{"compound": "Al", "space_group": "Im-3m", "system": "at 2 GPa", "method": "EAM (force field)", "mean atomic volume [Å³/atom]": 17.6, "experiment": "Al (Fm-3m) at ambient pressure: volume = 16.60 Å³/atom (diffraction)"}